formula	symmetry	case	measured	method	remark	IP [eV]
(10-10) GaSc2N3 surface	P-3m1	8.2 Å slab	-	PBEsol	-	4.30
(110) AlAs surface	-	22.3 Å slab	AlAs (F-43m): ionisation energy 6 eV	PBE	-	5.31
SnPbO2	P4/nmm	sheet, 3 layers	-	r2SCAN	doubtful	3.46
rutile SnO2	P42/mnm	(100) surface, 7.2 Å film	SnO2 (rutile, P42/mnm): ionisation energy 8.5 eV	HSE06	-	9.07